| crystal | space group | system | method | remark | result | experimental value |
|---|---|---|---|---|---|---|
| Ag3Cu2NiIn2 | #38 | - | DFT (LDA) | - | density of states within about 0.2 eV of the Fermi level 0.365 states/eV per atom | - |
| Cd4SeS3 | #123 | - | rev-vdW-DF2 | doubtful | density of states within about 0.2 eV of the Fermi level 0.080 states/eV per atom | - |
| Sr2CdAlBi4 | #119 | - | LAK | - | density of states within about 0.2 eV of the Fermi level 0.237 states/eV per atom | - |
| Ta2CuAl | #47 | - | revTPSS | - | density of states within about 0.2 eV of the Fermi level 0.531 states/eV per atom | - |
| Ga5PAs2Sb2 | #160 | at 3 GPa | DFT (PBE) | doubtful | density of states within about 0.2 eV of the Fermi level 0.026 states/eV per atom | - |
| Ru5Ir | #187 | +1.6% axial strain in the [1-100] direction | DFT (LDA) | doubtful: the k-mesh, or the interpolation on it, may be too coarse | density of states within about 0.2 eV of the Fermi level 0.808 states/eV per atom | - |
| Cs2HgInBr6 | P4/mmm | - | DFT (r2SCAN) | doubtful | density of states within about 0.2 eV of the Fermi level 0.104 states/eV per atom | - |
| CoNiGeSi | Pmmm | at 12 GPa | DFT (PBEsol) | - | density of states within about 0.2 eV of the Fermi level 0.539 states/eV per atom; mean Fermi velocity 4.761 10⁵ m/s | - |
| In2GaP2Sb | #107 | - | RPBE | - | density of states within about 0.2 eV of the Fermi level 0.538 states/eV per atom | - |
| nickel monoaluminide | #62 | - | DFT (PBEsol) | - | density of states within about 0.2 eV of the Fermi level 0.368 states/eV per atom; melting point 1276 K | NiAl (Pm-3m): melting point 1955 K (differential thermal analysis) |
| Mg7Mn | #225 | at the lattice parameters of Mg7Ti | DFT (PBEsol) | - | density of states within about 0.2 eV of the Fermi level 0.690 states/eV per atom; spin polarisation near the Fermi level -37.79 %; largest spin moment on one atom 3.651 μB | - |
| SrTaP2Cl | Ima2 | +1.2% biaxial strain in the (001) plane | DFT (PBEsol) | doubtful | density of states within about 0.2 eV of the Fermi level 0.157 states/eV per atom | - |
| Li2BiAsO6 | #83 | at 6 GPa | optB88-vdW | doubtful | density of states within about 0.2 eV of the Fermi level 0.309 states/eV per atom | - |
| AlCNi3 | #221 | - | DFT (LDA) | - | density of states within about 0.2 eV of the Fermi level 0.392 states/eV per atom | - |
| Mn2RuCoGe2 | #187 | - | optB88-vdW | - | density of states within about 0.2 eV of the Fermi level 0.712 states/eV per atom; spin polarisation near the Fermi level 5.68 %; largest spin moment on one atom 2.507 μB | - |
| TiNbBr6 | #225 | at 1 GPa | rVV10 | - | density of states within about 0.2 eV of the Fermi level 0.775 states/eV per atom; spin polarisation near the Fermi level -0.36 %; largest spin moment on one atom 0.682 μB | - |
| Ga2AsSb | #25 | at the lattice parameters of Al2AsSb | DFT (LDA) | - | density of states within about 0.2 eV of the Fermi level 0.372 states/eV per atom | - |
| YFe3GaBi | #187 | - | WC | not the ground state | density of states within about 0.2 eV of the Fermi level 0.905 states/eV per atom; spin polarisation near the Fermi level -13.63 %; largest spin moment on one atom 1.917 μB | - |
| hcp lanthanum | #194 | +1.6% equibiaxial strain in (0001) | revPBE+D3(BJ) | - | density of states within about 0.2 eV of the Fermi level 1.802 states/eV per atom; mean Fermi velocity 3.754 10⁵ m/s; mean in-plane stress, positive in tension 0.760 GPa | - |
| Pb2TiMnO6 | #123 | - | DFT (r2SCAN) | - | density of states within about 0.2 eV of the Fermi level 0.138 states/eV per atom; spin polarisation near the Fermi level 69.40 %; largest spin moment on one atom 2.885 μB | - |
| Ca2CoAg | #123 | - | DFT (PBEsol) | - | density of states within about 0.2 eV of the Fermi level 0.987 states/eV per atom; mean Fermi velocity 2.591 10⁵ m/s; spin polarisation near the Fermi level -62.86 %; largest spin moment on one atom 0.949 μB | - |
| InAgTe2 | P-421m | +1.5% biaxial strain in the (100) plane | DFT (PBE) | doubtful | density of states within about 0.2 eV of the Fermi level 0.292 states/eV per atom | - |
| CdSiBi2 | P3m1 | - | DFT (LDA) | doubtful | density of states within about 0.2 eV of the Fermi level 0.450 states/eV per atom | - |
| NiCuZn2 | #47 | +2.4% equibiaxial strain in (010) | vdW-DF-cx | - | density of states within about 0.2 eV of the Fermi level 0.392 states/eV per atom; mean Fermi velocity 6.848 10⁵ m/s; energy relative to the unstrained cell -0.783 meV/atom; mean in-plane stress, positive in tension -0.440 GPa | - |